First-principles data

SrAuSi3 (#107) was studied in SOGGA, where its calculated band gap equals 0.00 eV. As measured, it has a band gap of 0 eV (a metal, no gap). ordered NaLi2As0.5Sb0.5 (#25) was studied in TASK, where its calculated band gap equals 1.81 eV.